DFT results

HSE06@PBE run on WMoS3Te, nanosheet finished: calculated VBM–CBM gap = 1.86 eV
PBEsol run on Sc2In3AlN6 [P3m1, #156] finished: formation energy per atom = -0.79 eV atom⁻¹
HSE06 run on NaFeF6 [R-3, #148] finished: net magnetic moment μ = 0.38 μB/atom
r²SCAN-L run on Ba3ZrTi2O9 [Amm2, #38], pressurized to 6 GPa finished: calculated VBM–CBM gap = 2.27 eV
optB86b-vdW run on FeNiAl2 [P4/mmm, #123] finished: density of states within about 0.2 eV of the Fermi energy = 0.554 states/eV per atom, average v_F = 3.112 10⁵ m/s
HSE06 run on Pd2AgSb [P4/mmm] finished: calculated VBM–CBM gap = 0.00 eV
Hartree-Fock run on TiAlO3 [R3m] finished: net magnetic moment μ = 0.20 μB/atom
r²SCAN run on Ba2Au2Zn [C2/m, #12], ε_biax = +1.6% in the (001) plane, all other strains zero finished: density of states within about 0.2 eV of the Fermi energy = 0.671 states/eV per atom, average of the two in-plane principal stresses (tension taken as positive) = 1.173 GPa
DD-PBE0 run on C18H10O2 [P21/c] finished: calculated lowest direct band-gap energy E_dir = 4.541 eV
PBEsol run on K3MgZn2As3O12 [C2, #5] finished: cell volume per atom = 17.3 Å^3/atom
PET-OMAD-S (machine-learned potential) run on Cu2RhAl3 [P4/mmm, #123] finished: single-crystal elastic constant C44 = 93.28 GPa, Poisson's ratio (Hill) = 0.373
rVV10 run on C3H5NS2 [P-1, #2], pressurized to 3 GPa finished: cell volume per atom = 9.6 Å^3/atom; vs experiment: C3H5NS2 (P-1) at ambient pressure: volume = 11.34 Å³/atom (120 K, diffraction)
PBEsol run on Rb2I3BrF2 [Pmm2] finished: cell volume per atom = 33.2 Å^3/atom
PBEsol run on InAl2As3 [Imm2, #44], uniaxially strained by -1% along [001] finished: unit-cell parameter a = 4.122 Å, b lattice parameter = 12.36 Å, c-axis lattice parameter = 5.754 Å, D_calc = 4.458 g/cm3, mean nearest-neighbor separation = 2.479 Å, shortest As–neighbor distance in the first coordination shell = 2.451 Å
r²SCAN run on CoPSe [P213, #198] finished: Poisson's ratio (Hill) = 0.171, aggregate compressional wave velocity V_P = 6.897 km/s, polycrystalline transverse sound velocity = 4.346 km/s, Debye characteristic temperature from elastic data = 584.3 K
HSE06 run on 3R-CaGe2 finished: density of states within about 0.2 eV of the Fermi energy = 0.130 states/eV per atom